6H-Ba3NdRu2O9: theory against experiment

### Volume
| source | value | notes |
|---|---|---|
| DFT (r2SCAN) | 15.24 Å³/atom | calculated |
| lab | 14.96 Å³/atom | diffraction |